Computed values

When Ag1 N1 Sm3 [#221] is calculated with r2SCAN, the density is 8.06 g/cm³ and the states at Fermi level is 1.18 per eV per atom. When monoclinic AgZnGaS<sub>3</sub> [Cm, #8] is calculated with r2SCAN, the electronic permittivity by r2SCAN is 6.05. When monoclinic HfXe<sub>15</sub>N<sub>16</sub>H<sub>16</sub>O<sub>48</sub>F<sub>32</sub> [Cm, #8] is calculated with HSE06, the computed band gap with spin-orbit coupling is 2.77 eV. We ran r2SCAN on orthorhombic Sr<sub>2</sub>Pd<sub>2</sub>Bi [Immm, #71] and found that its magnetic moment is 0.00 μB/atom. We ran r2SCAN on monoclinic BaHf<sub>4</sub>N<sub>6</sub> [C2/m, #12] and found that its bulk modulus is 149 GPa. We ran r2SCAN on trigonal Al<sub>15</sub>Ge<sub>16</sub>SbO<sub>48</sub> [P312, #149] and found that its formation energy is -2.36 eV/atom. When the Zn self-interstitial (Zn<sub>i</sub>) in orthorhombic Cu<sub>2</sub>ZnSnSe<sub>2</sub>S<sub>2</sub> [Fmm2, #42] is calculated with the study of a defect (r2SCAN, against HSE06's band edges), the defect's formation energy in mid-gap, under the growth that favours it is 2.36 eV and the interstitial's formation energy in mid-gap, from its element is 1.19 eV. We ran r2SCAN+rVV10 on the (411) face of cubic Sc<sub>4</sub>Sb<sub>3</sub> [I-43d, #220] and found that its surface energy is 1.17 J/m2. We ran r2SCAN on the (010) face of perovskite-type CdVO<sub>3</sub> (remark: on the CdO side of (010), next to Cd and O) and found that its energy of H2's fragments side by side in r2SCAN is -0.78 eV. When orthorhombic TcCo<sub>2</sub>In<sub>8</sub> [Cmmm, #65] is calculated with r2SCAN, the magnetic moment is 0.00 μB/atom. When SrCaGa4O8 [P21/c] is calculated with HSE06, the volume is 13.9 Å³/atom. We ran RPBE on the (110) face of B2 MnZn and found that its adsorption energy of H by RPBE is -0.23 eV, its adsorption energy of OH by RPBE is -0.34 eV and its adsorption energy of H less that of OH by RPBE is 0.11 eV. When hexagonal Mo<sub>2</sub>SeS<sub>3</sub> [P6<sub>3</sub>/mmc, #194] is calculated with r2SCAN+rVV10, the volume is 18.7 Å³/atom. We ran r2SCAN on the (001) face of tetragonal GdNiSb<sub>2</sub> [P4/nmm, #129] and found that its surface energy is 0.80 J/m2. We ran r2SCAN on the (11-20) face of hexagonal AuZn<sub>3</sub> [P6<sub>3</sub>/mmc, #194] and found that its surface energy is 0.82 J/m2. When simple cubic barium bismuth oxide is calculated with r2SCAN, the volume is 16.7 Å³/atom. As measured, BaBiO3 (C2/m) has a volume of 16.42 Å³/atom (diffraction). We ran r2SCAN on the (001) face of monoclinic Ti<sub>5</sub>TaC<sub>3</sub> [C2/m, #12] and found that its surface energy is 2.76 J/m2. We ran r2SCAN on the (100) face of orthorhombic Mg<sub>2</sub>Rh<sub>3</sub>Si [Cmmm, #65] and found that its surface energy is 1.82 J/m2. We ran PBEsol on the (10-14) face of rhombohedral YHfN<sub>2</sub> [R-3m, #166] and found that its work function is 1.94 eV. We ran r2SCAN on orthorhombic NbPtSi [Pnma, #62] and found that its magnetic moment is 0.00 μB/atom. We ran DD-RSH-CAM on hexagonal Sn<sub>6</sub>SiO<sub>8</sub> [P6<sub>3</sub>mc, #186] and found that its computed band gap by DD-RSH-CAM is 3.03 eV. When CaMgBi [P4/nmm] is calculated with r2SCAN+rVV10, the formation energy is -0.58 eV/atom. We ran r2SCAN+U on orthorhombic CoGa<sub>7</sub>Mo<sub>8</sub>O<sub>32</sub> [Fmm2, #42] and found that its bulk modulus is 220 GPa. We ran r2SCAN on the (0001) face of AlB2-type CaGa<sub>2</sub> and found that its surface energy is 1.03 J/m2.